{"compound": "CdInBiTe", "space_group": "R3m", "system": "on the lattice of CdInSbTe", "method": "HSE06 hybrid DFT", "calculated bandgap energy [eV]": 0.0}
{"compound": "FeCo4Mn", "space_group": "P6/mmm", "method": "OFR2", "remark": "doubtful", "average DOS within approximately ±0.2 eV of the Fermi level [states/eV per atom]": 0.896, "degree of spin polarisation around EF [%]": -43.12, "largest atomic spin magnetic moment [μB]": 3.202}
{"compound": "rhombohedral LaPtPdIn", "space_group": "R3m, #160", "method": "PET-OMat-S (machine-learned potential)", "c44 [GPa]": 26.36, "ν (Hill average)": 0.340, "longitudinal sound speed in the polycrystalline material [km s⁻¹]": 3.489, "polycrystalline shear wave velocity [km s⁻¹]": 1.716, "Debye temperature from elastic constants [K]": 203.1}
{"compound": "WC-type zirconium monosulfide", "space_group": "P-6m2, #187", "system": "under biaxial strain of +1% in the (10-10) plane", "method": "r2SCAN+SOC", "volume per atom [Å3/atom]": 18, "experimental value": "unstrained ZrS (P4/nmm): volume = 19.88 Å³/atom (diffraction)"}
{"compound": "monoclinic Mg2Zn2S3Se", "space_group": "Pm, #6", "system": "uniaxially strained by +1.6% along [010]", "method": "PET-MAD-S 1.6 (machine-learned potential)", "E_strained − E_unstrained [meV/atom]": 1.218, "σ (uniaxial, tension positive) [GPa]": 1.109}
{"compound": "hexagonal BaCu2Si", "space_group": "P6_3/mmc, #194", "method": "PET-MAD-S 1.6 (machine-learned potential)", "lowest zone-center optical phonon frequency (negative if imaginary) [cm^-1]": 42.60}
{"compound": "trigonal BaMoPO6", "space_group": "P312, #149", "method": "r2SCAN meta-GGA", "remark": "not the ground state", "electron band mass [m_e]": 1.12}
{"compound": "hexagonal Pb2CGe", "space_group": "P6_3mc, #186", "method": "DFT (PBEsol)", "remark": "without LO-TO splitting", "top zone-centre optical mode [cm^-1]": 442}
{"compound": "A15 V3Au", "space_group": "Pm-3n", "method": "HSE06 hybrid DFT", "lowest zone-center optical phonon frequency (negative if imaginary) [cm^-1]": 101.4}
{"compound": "monoclinic Ag2AuCu2", "space_group": "Cm, #8", "method": "DFT (PBEsol)", "volume per atom [Å3/atom]": 15}
{"compound": "tetragonal Ti2Ru3Al", "space_group": "P4/mmm, #123", "method": "HSE12s+SOC", "volume per atom [Å3/atom]": 14}
{"compound": "PtCoO2", "space_group": "R-3m", "system": "-1.2% biaxial strain in the (0001) plane", "method": "r2SCAN meta-GGA", "remark": "doubtful: the average over energy may be far from the value at the Fermi level itself, and can even change the other way", "average DOS within approximately ±0.2 eV of the Fermi level [states/eV per atom]": 0.123}
{"compound": "hexagonal TiCoSi", "space_group": "P-62m, #189", "method": "DFT-LDA", "average DOS within approximately ±0.2 eV of the Fermi level [states/eV per atom]": 0.727}
{"compound": "tetragonal ZrPtGe2", "space_group": "P4/nmm, #129", "system": "lattice parameters set to ZrCoGe2 values", "method": "HSE06 hybrid DFT", "calculated bandgap energy [eV]": 0.0}
{"compound": "monoclinic TaNb3B2C2", "space_group": "Cm, #8", "method": "r2SCAN meta-GGA", "average DOS within approximately ±0.4 eV of the Fermi level [states/eV per atom]": 0.351, "maximum zone-centre vibrational frequency of the computational cell [cm^-1]": 645.5}
{"compound": "monoclinic Sc2NbPt6Ni3", "space_group": "C2/m, #12", "method": "r2SCAN meta-GGA", "volume per atom [Å3/atom]": 15}
{"compound": "6H-SiC", "space_group": "P63mc", "system": "+2% biaxial strain in the (11-20) plane", "method": "r2SCAN meta-GGA", "remark": "without LO-TO splitting", "top zone-centre optical mode [cm^-1]": 911, "experimental value": "unstrained SiC (3-layer polytype, F-43m): highest zone-centre phonon = 795 cm⁻¹ (Raman)"}
{"compound": "Mo4C3", "space_group": "I4/mmm", "method": "r2SCAN meta-GGA", "volume per atom [Å3/atom]": 11}
{"compound": "NbP2", "space_group": "C2/m", "system": "-0.5% biaxial strain in the (001) plane", "method": "DFT (PBEsol)", "volume per atom [Å3/atom]": 16}
{"compound": "orthorhombic WOF3", "space_group": "Cmcm, #63", "system": "under biaxial strain of +1.6% in the (100) plane", "method": "rVV10", "average DOS within approximately ±0.2 eV of the Fermi level [states/eV per atom]": 0.889, "E_strained − E_unstrained [meV/atom]": 8.051, "mean in-plane normal stress in the tension-positive convention [GPa]": 5.963}
{"compound": "orthorhombic Mo4CuPt3", "space_group": "Amm2, #38", "method": "DFT-LDA", "average DOS within approximately ±0.2 eV of the Fermi level [states/eV per atom]": 0.693}
{"compound": "rhombohedral TeSe2", "space_group": "R-3m, #166", "method": "CAM-B3LYP", "calculated bandgap energy [eV]": 2.4}
{"compound": "Cs2Li3At5", "space_group": "C2/m", "system": "+3.6% biaxial strain in the (100) plane", "method": "HSE06 hybrid DFT", "calculated bandgap energy [eV]": 3.7}
{"compound": "MoS3", "space_group": "Imma", "method": "HSE06 hybrid DFT", "average DOS within approximately ±0.4 eV of the Fermi level [states/eV per atom]": 0.501, "maximum zone-centre vibrational frequency of the computational cell [cm^-1]": 470.9}
{"compound": "InGaZnO4", "space_group": "R3m", "system": "-4.5% uniaxial strain along [11-20], other dimensions held", "method": "LC-ωPBE", "calculated bandgap energy [eV]": 8.6, "experimental value": "unstrained InGaZnO4 (R-3m): band gap = 3.5 eV (single crystal)"}
{"compound": "HfNb2Mn", "space_group": "Immm", "method": "TM", "volume per atom [Å3/atom]": 17}
{"compound": "trigonal CsKLi2Te2", "space_group": "P-3m1, #164", "method": "DFT (PBEsol)", "bulk elastic modulus [GPa]": 19}
{"compound": "orthorhombic YZnPtGe2", "space_group": "F222, #22", "method": "r2SCAN+rVV10", "volume per atom [Å3/atom]": 18}
{"compound": "tetragonal Ag2AuIn", "space_group": "P4/mmm, #123", "method": "r2SCAN meta-GGA", "formation energy from the elements [eV per atom]": -0.1}
{"compound": "rhombohedral KB2AsO6", "space_group": "R-3, #148", "method": "DFT (PBEsol)", "G_VRH [GPa]": 44.23, "Young's modulus E in the Hill approximation [GPa]": 109.8, "c11 [GPa]": 231.3, "c12 [GPa]": 36.83, "c13 [GPa]": 34.43}
{"compound": "rhombohedral AgAl4Si", "space_group": "R-3m, #166", "method": "r2SCAN meta-GGA", "crystallographic density Dx [g cm⁻³]": 3.715, "average nearest-neighbour interatomic distance [Å]": 2.564, "a-axis lattice constant [Å]": 4.350, "unit-cell parameter c [Å]": 19.96, "mean Ag-site bond distance (CN = 8) [Å]": 2.606}
{"compound": "tetragonal AgIn5", "space_group": "P4/mmm, #123", "method": "r2SCAN meta-GGA", "average DOS within approximately ±0.2 eV of the Fermi level [states/eV per atom]": 0.406, "ħω_p (directional average) [eV]": 9.385, "ab-plane unscreened plasma frequency [eV]": 9.609, "unscreened plasma frequency along c [eV]": 8.921, "direction-averaged resistivity scaling figure of merit (ρ0λ) [10⁻¹⁶ Ω m²]": 7.990, "ab-plane ρ × λ [10⁻¹⁶ Ω m²]": 7.624}